Simulation summary

r²SCAN+D3(BJ) run on CsLiZnSe2 [I-4m2, #119] finished: formation energy per atom = -1.29 eV per atom
r2SCAN run on W3Rh2Pt [P4/mmm] finished: atomic volume = 14.8 Å³/atom
r2SCAN run on Ga2SiTe [I-42d, #122], -1% uniaxial deformation along [001] finished: unit-cell parameter a = 5.926 Å, unit-cell parameter c = 11.71 Å, ρ_calc = 4.767 g/cm³, average nearest-neighbor distance = 2.482 Å, shortest Ga–neighbor distance in the first coordination shell = 2.397 Å, largest Ga–ligand distance in the first coordination shell = 2.397 Å
r2SCAN run on monoclinic scandium oxide, -0.75% uniaxial deformation along [001] finished: unit-cell parameter a = 13.28 Å, unit-cell parameter b = 3.195 Å, unit-cell parameter c = 7.936 Å, ρ_calc = 4.149 g/cm³, average nearest-neighbor distance = 2.070 Å, shortest O–neighbor distance in the first coordination shell = 2.030 Å; vs experiment: unstrained Sc2O3 (monoclinic, C2/m): density = 4.163 g/cm³
B1WC run on zinc germanate (Zn2GeO4) [I-42m, #121] finished: atomic volume = 13.0 Å³/atom; vs experiment: Zn2GeO4 (R-3): volume = 13.41 Å³/atom (diffraction)
LDA run on Mg2CdHgSe4 [Pm, #6] finished: atomic volume = 27.1 Å³/atom
rev-vdW-DF2 run on GeSiC2 [P-6m2], +1% uniaxial strain along [11-20], other dimensions held finished: lowest ω_opt(Γ) (< 0 if imaginary) = 42.66 1/cm
PBEsol run on CoTe5 [P2/m, #10], P = 3 GPa (remark: without LO-TO splitting) finished: highest Γ-point phonon frequency = 248 1/cm